Calculated properties

Calculations on Ca2MnI6 (calcium manganese iodide) in P-31m, no. 162 (at 0.5 gigapascals) with DFT-HSE06 yield a total magnetic moment per atom of 0.56 μB/atom.
With PET-OMAD-S (machine-learned potential), we obtain for Ag2HgSiS3Te in Cm (-2% biaxial strain in the (010) plane) an atomic volume of 23.0 Å3/atom.
With PET-OMat-S (machine-learned potential), we obtain for Co5Al4Ge (cobalt aluminum germanide) in P4/mmm, no. 123 an atomic volume of 11.7 Å3/atom.
With LAK, we obtain for HfTi2SiC4 in P3m1, no. 156 a CBM effective mass of 0.74 m0.
With EAM (force field), we obtain for intermetallic CoNi4Al5 in P3m1, no. 156 (remark: doubtful: it relaxed to a cell whose proportions differ from the given one's by over 8%) an atomic volume of 13.7 Å3/atom.
Calculations on Ba2UMnS6 (barium uranium manganese sulfide) in Fm-3m, no. 225 with MGGAC yield a total magnetic moment per atom of 0.50 μB/atom.
Calculations on CsH (cesium hydride) in Pm-3m, no. 221 (+3% (111) biaxial strain, out-of-plane dimension fixed) with DFT-PBEsol (remark: doubtful) yield a CBM effective mass of 0.36 m0.
Calculations on Al8N2AsP3Sb2 in C2, no. 5 with r2SCANh yield a calculated minimum direct band gap of 1.717 eV and a median photon energy of the optical transitions of 5.198 eV.
With MACE-MPA-0 (machine-learned potential), we obtain for rocksalt HfN in Fm-3m, no. 225 (under uniaxial strain of -1.2% in the [111] direction) a ΔE vs. the undeformed cell of 1.570 meV per atom and a uniaxial stress (tension positive) of -3.650 GPa.
Calculations on intermetallic SrScNi2Ga2 in P-3m1, no. 164 with DFT-PBEsol yield an elastic constant C33 of 97.37 GPa, an elastic constant C44 of 17.78 GPa, a ν_VRH of 0.342, a longitudinal acoustic velocity (polycrystalline average) of 4.297 km/s, a polycrystalline transverse sound velocity of 2.106 km/s and a Debye temperature (elastic) of 265.7 K.
Experiment gives unstrained ZnAl2O4 (gahnite, Fd-3m) a refractive index of 1.8 (at 589 nm, approximate value). With DFT-PBEsol, we obtain for ZnAl2O4 (zinc aluminum oxide) in I41/amd, no. 141 (in the unit cell of ZnV2O4) an E_onset (α = 10 μm⁻¹) of 4.454 eV, an optical reflectivity at a wavelength of 589 nm of 10.24 %, an index of refraction n for 589 nm light of 1.941, an optical constant k at λ = 589 nm of 0.000, an index of refraction n for 193 nm light of 2.168 and an optical constant k at λ = 193 nm of 0.404.
Calculations on tetragonal TiIr (under uniaxial strain of -1.6% in the [001] direction) with TPSS yield an average DOS within approximately ±0.2 eV of the Fermi level of 0.991 states/eV per atom, a mean Fermi velocity ⟨vF⟩ of 4.170 10⁵ m/s and a uniaxial stress (tension positive) of -3.267 GPa.
Calculations on CaLaNi4Ge4 (calcium lanthanum nickel germanide) in P4/mmm, no. 123 with MACE-MPA-0 (machine-learned potential) yield an elastic constant C44 of 43.07 GPa, a ν_VRH of 0.298, a longitudinal acoustic velocity (polycrystalline average) of 4.597 km/s, a polycrystalline transverse sound velocity of 2.464 km/s and a Debye temperature (elastic) of 317.4 K.
Calculations on Pb2CdSnTe4 in R3m (-1.5% uniaxial strain along [0001], other dimensions held) with TPSS yield a calculated band gap of 0.33 eV.
Calculations on Sr2SnPtO6 in Fm-3m with sX-LDA yield a calculated minimum direct band gap of 1.405 eV and a median photon energy of the optical transitions of 8.479 eV.
Calculations on Cu3Te6BrCl2 in P1, no. 1 with DFT (LDA) (remark: doubtful: it includes the strain energy of another functional's geometry) yield a heat of formation of -0.20 eV atom⁻¹.
With WC, we obtain for Y3ScGeBiTe2 in Pm, no. 6 an average DOS within approximately ±0.2 eV of the Fermi level of 0.324 states/eV per atom.
Experimentally, unstrained TaC (NaCl type, Fm-3m) has a density of 14.5 g/cm³ (X-ray density). With DFT-r2SCAN, we obtain for rock-salt TaC in Fm-3m (-0.8% biaxial strain in the (001) plane) a crystallographic density Dx of 14.57 g/cm3, a ⟨dNN⟩ of 2.216 Å, a minimum first-shell distance around C of 2.216 Å, a longest center-to-vertex distance in the C coordination polyhedron of 2.239 Å and a strain perpendicular to the (001) plane of 0.232 %.
Calculations on CuZn2AlTe4 (copper zinc aluminum telluride) in Ama2, no. 40 with SevenNet-0 (machine-learned potential) yield an atomic volume of 28.8 Å3/atom.
Calculations on Ru8Si (ruthenium silicide) in I4/mmm, no. 139 with DFT-PBEsol (remark: without LO-TO splitting) yield a highest Γ-point phonon frequency of 269 1/cm.
With DFT (LDA), we obtain for YOs2Ge2 (yttrium osmium germanide) in I4/mmm, no. 139 an atomic volume of 17.1 Å3/atom.
Calculations on Zr4Ir4Si3Ge in Pm, no. 6 (under uniaxial strain of -1.5% in the [100] direction) with r2SCAN+SOC yield an average DOS within approximately ±0.4 eV of the Fermi level of 0.510 states/eV per atom.
Calculations on Hg6SSe2Te3 in Pmm2, no. 25 with DFT-r2SCAN yield a shear modulus (VRH average) of 11.08 GPa, a polycrystalline Young's modulus (Hill) of 30.75 GPa, a ν_VRH of 0.387, a longitudinal acoustic velocity (polycrystalline average) of 2.791 km/s, a polycrystalline transverse sound velocity of 1.198 km/s and a Debye temperature (elastic) of 127.2 K.
Calculations on MgCr3VSe8 (magnesium chromium vanadium selenide) in R3m, no. 160 (in the unit cell of MgCr3VS8) with DFT-HSE06 yield a max. atomic spin moment ms of 3.003 Bohr magnetons.
Calculations on Y3MoSe6 in R-3 with DFT-PBEsol yield a crystallographic density Dx of 5.673 g/cm3, a ⟨dNN⟩ of 2.650 Å, an a of 12.13 Å, a lattice parameter c of 11.52 Å and a Se-site bond distance averaged over the first neighbor shell of 2.949 Å.
Calculations on Sn3Ge12Si in R3m, no. 160 (biaxial ε∥ = -0.8%, (0001) plane) with DFT-PBEsol yield an atomic volume of 24.5 Å3/atom.
Calculations on ZnHfO3 (zinc hafnium oxide) in R-3, no. 148 with DFT-PBEsol yield a lowest zone-centre optic mode frequency (negative when imaginary) of 108.3 1/cm, a mean high-frequency relative permittivity of 4.694, a polarization-averaged long-wavelength refractive index of 2.167 and a double refraction (ne − no) of -0.125.
Calculations on Na2CdGeO4 in I-4, no. 82 with MACE-MPA-0 (machine-learned potential) (remark: without LO-TO splitting) yield a highest Γ-point phonon frequency of 685 1/cm.
With N12, we obtain for NaHSe in P4mm (remark: doubtful: it includes the strain energy of another functional's geometry) an energy per atom referenced to the P4/nmm structure of 32.36 meV per atom.
Calculations on Ge3Cl8 in F-43c, no. 219 (at 2 gigapascals) with evGW0@r2SCAN yield a calculated band gap of 6.58 eV.
Experimentally, CS14 (R-3m) at ambient pressure has a volume of 25.30 Å³/atom (diffraction). Calculations on CS14 in R-3m, no. 166 (at 1.5 gigapascals) with PET-MAD-S 1.6+D3(BJ) (machine-learned potential) yield an atomic volume of 23.1 Å3/atom.
Calculations on intermetallic IrPd7 in Fm-3m, no. 225 with RPA@r2SCAN (remark: doubtful: it includes the strain energy of another functional's geometry) yield a heat of formation of 0.05 eV atom⁻¹.